Calculated properties

When Si is calculated with revPBE+D3 (remark: D3 may have made this false), the a-axis lattice constant is 5.394 angstrom. Measurements on it find a = 5.43 Å (face-centred cubic). We ran LDA on LaTe<sub>3</sub> [#63] and found that its a-axis lattice constant is 4.332 angstrom, its unit cell dimension b is 25.921 angstrom and its lattice parameter c is 4.342 angstrom. Experiment gives LaTe3 (Cmcm) a = 4.392, b = 26.245, c = 4.417 Å (powder XRD, on the paper's own axes). When witherite (BaCO<sub>3</sub>) is calculated with B3LYP, the a-axis lattice constant is 6.626 angstrom, the unit cell dimension b is 5.361 angstrom and the lattice parameter c is 8.985 angstrom. Experimentally, BaCO3 (Pnma) has a = 6.434, b = 5.316, c = 8.906 Å (diffraction, on the paper's own axes). We ran r²SCAN on Cr<sub>3</sub>Ir [#223] and found that its a-axis lattice constant is 4.714 angstrom. As measured, it has a = 4.681 Å (298 K, powder X-ray diffractometry). We ran optB88-vdW on Cs<sub>2</sub>CdGe<sub>3</sub>S<sub>8</sub> [#19] and found that its a-axis lattice constant is 7.461 angstrom, its unit cell dimension b is 12.304 angstrom and its lattice parameter c is 17.268 angstrom. Experiment gives it a = 7.419, b = 12.51, c = 17.084 Å (293 K, diffraction, on the paper's own axes). We ran rVV10 on ferroelectric LiNbO<sub>3</sub> and found that its a-axis lattice constant is 5.184 angstrom and its lattice parameter c is 14.017 angstrom. As measured, it has a = 5.15, c = 13.863 Å (ferroelectric, single crystal, 298 K). When Ba4Au3Ge20 [Pm-3n] is calculated with GGA-PBE, the a-axis lattice constant is 10.967 angstrom. Measurements on it find a = 10.797 Å (clathrate type I, 298 K). When La10OSe14 [I41/acd] is calculated with r²SCAN, the a-axis lattice constant is 16.002 angstrom and the lattice parameter c is 21.167 angstrom. In the lab, it shows a = 15.92, c = 21.065 Å (293 K, diffraction). When K [Im-3m] is calculated with PBE+D3, the a-axis lattice constant is 5.162 angstrom. When it is measured, a = 5.32 Å (bcc, 293 K). We ran MS2 on spinel Sn<sub>3</sub>N<sub>4</sub> and found that its a-axis lattice constant is 9.095 angstrom. In the lab, it shows a = 9.037 Å (γ, spinel). We ran SCAN on K<sub>2</sub>Si<sub>2</sub>O<sub>5</sub> [#9] and found that its a-axis lattice constant is 16.341 angstrom, its unit cell dimension b is 11.231 angstrom, its lattice parameter c is 9.917 angstrom and its unit-cell angle β is 116.10 deg. We ran BEEF-vdW on Cs<sub>2</sub>PdSe<sub>8</sub> [#142] and found that its a-axis lattice constant is 15.511 angstrom and its lattice parameter c is 13.565 angstrom. When hcp Ho is calculated with r2SCAN+D3, the a-axis lattice constant is 3.553 angstrom and the lattice parameter c is 5.677 angstrom. Measurements on it find a = 3.564, c = 5.631 Å (hcp, 293 K). When alpha-MnMoO<sub>4</sub> [#12] is calculated with HSEsol, the a-axis lattice constant is 10.428 angstrom, the unit cell dimension b is 9.440 angstrom, the lattice parameter c is 7.102 angstrom and the unit-cell angle β is 106.36 deg. As measured, it has a = 10.469, b = 9.516, c = 7.143 Å (single crystal, single-crystal X-ray diffraction, on the paper's own axes). We ran PBE+D3 on BiCuOSe [#129] and found that its a-axis lattice constant is 3.912 angstrom and its lattice parameter c is 8.892 angstrom. Experiment gives it a = 3.926, c = 8.918 Å (ZrCuSiAs-type tetragonal, ceramic, 300 K, XRD Rietveld refinement). When delta-AlO(OH) [#31] is calculated with PBE+D3, the a-axis lattice constant is 2.845 angstrom, the unit cell dimension b is 4.226 angstrom and the lattice parameter c is 4.730 angstrom. In experiments on AlO(OH) (Pmn21), a = 2.832, b = 4.224, c = 4.713 Å (diffraction, on the paper's own axes).